DFT results

Calculations on MgYAgAu in I4/mmm with hybrid DFT (HSE06) yield a calculated band gap of 0.00 eV.

In experiments on CrN (Fm-3m), the volume is 8.92 Å³/atom (diffraction). Calculations on rock-salt CrN in Fm-3m with DFT (LDA) (remark: doubtful) yield a volume of 8.0 Å³ per atom.

With DFT (r2SCAN), we obtain for Na2BaSrBi2 in P-4m2 a volume of 41.1 Å³ per atom.

With DFT (LDA), we obtain for Ga2AlBP4 in P-42m a lowest optical phonon at the zone centre (negative if imaginary) of 108.5 cm⁻¹.